DFT results

r2SCAN meta-GGA gives Al2Li3Na3F12 in Ia-3d an electronic permittivity of 1.84, a lowest optical vibration of 75 cm⁻¹, a highest vibration at Γ, with the longitudinal shift of 706 cm⁻¹ and a polar coupling factor 1/ε∞ − 1/ε0 of 0.351. When ZnTe (F-43m) is measured, the electronic permittivity is 7.28. r2SCAN meta-GGA predicts that ZnTe in F-43m has an electronic permittivity of 7.83. r2SCAN meta-GGA gives Na2KB3O6 in P-1 an electronic permittivity of 2.31, a lowest optical vibration of 72 cm⁻¹, a highest vibration at Γ, with the longitudinal shift of 1563 cm⁻¹ and a polar coupling factor 1/ε∞ − 1/ε0 of 0.252. r2SCAN meta-GGA predicts that V2AlNaO7 in P21/c has an electronic permittivity of 3.31, a lowest optical vibration of 60 cm⁻¹, a highest vibration at Γ, with the longitudinal shift of 1049 cm⁻¹ and a polar coupling factor 1/ε∞ − 1/ε0 of 0.193. r2SCAN meta-GGA gives Hg2CN2Cl2 in P21/c an electronic permittivity of 4.17, a lowest optical vibration at Γ of -16 cm⁻¹ and a highest vibration at Γ, with the longitudinal shift of 2160 cm⁻¹. r2SCAN meta-GGA gives PtNa2F6 in P321 an electronic permittivity of 2.16, a lowest optical vibration at Γ of 37 cm⁻¹ and a highest vibration at Γ, with the longitudinal shift of 618 cm⁻¹. HSE06 hybrid DFT predicts that La2SiO4Se in Pbcm has an electronic permittivity of 4.62, a lowest optical vibration at Γ of 36 cm⁻¹ and a highest vibration at Γ, with the longitudinal shift of 977 cm⁻¹. r2SCAN meta-GGA predicts that CaS2C2N2 in P42/nmc has an electronic permittivity of 3.38. r2SCAN meta-GGA predicts that AlBeF5 in Cc has an electronic permittivity of 1.89. r2SCAN meta-GGA gives BeCaB2O5 in C2 an electronic permittivity of 2.86. DFT (PBEsol) predicts that AgLaBaCl6 in P-6 has an electronic permittivity of 3.97, a lowest optical vibration at Γ of 24 cm⁻¹ and a highest vibration at Γ, with the longitudinal shift of 233 cm⁻¹. r2SCAN meta-GGA gives CaLiN in P4/nmm an electronic permittivity of 5.71, a lowest optical vibration at Γ of 187 cm⁻¹, a highest vibration at Γ, with the longitudinal shift of 596 cm⁻¹, a lowest polar vibration of 209 cm⁻¹ and a static birefringence of 0.44. r2SCAN meta-GGA gives Al2PbTe4 in I422 an electronic permittivity of 10.90. r2SCAN meta-GGA predicts that BiThO6I in Pca21 has an electronic permittivity of 5.07. Experiment gives KN3 (I4/mcm) an electronic permittivity of 2.3. r2SCAN meta-GGA gives KN3 in R-3m an electronic permittivity of 2.53, a lowest optical vibration at Γ of 82 cm⁻¹ and a highest vibration at Γ, with the longitudinal shift of 2182 cm⁻¹. As measured, PbI2 (2H, P-3m1) has an electronic permittivity of 6.1 (in the basal plane). r2SCAN meta-GGA gives 4H-PbI2 an electronic permittivity of 5.60. r2SCAN meta-GGA predicts that RuAsP in Pmn21 has an electronic permittivity of 18.68. r2SCAN meta-GGA gives AlBO3 in Imm2 an electronic permittivity of 2.34, a lowest optical vibration at Γ of -57 cm⁻¹ and a highest vibration at Γ, with the longitudinal shift of 1702 cm⁻¹. r2SCAN meta-GGA predicts that NaB3O5 in I-42d has an electronic permittivity of 2.03. r2SCAN meta-GGA gives SnCaLi2S4 in I-42m an electronic permittivity of 4.82, a lowest optical vibration at Γ of 97 cm⁻¹ and a highest vibration at Γ, with the longitudinal shift of 453 cm⁻¹. r2SCAN meta-GGA gives ThCu2P2 in P-3m1 an electronic permittivity of 20.87, a lowest optical vibration at Γ of 85 cm⁻¹, a highest vibration at Γ, with the longitudinal shift of 336 cm⁻¹ and a polar coupling factor 1/ε∞ − 1/ε0 of 0.0143. r2SCAN meta-GGA predicts that HgC2N2 in I-42d has an electronic permittivity of 2.70. r2SCAN meta-GGA gives GaAuO3 in Pmma an electronic permittivity of 5.58. r2SCAN meta-GGA gives LiNpO4 in R-3m an electronic permittivity of 8.10, a lowest optical vibration of 104 cm⁻¹, a highest vibration at Γ, with the longitudinal shift of 913 cm⁻¹ and a frequency of Li in step with its own copies of 213 cm⁻¹.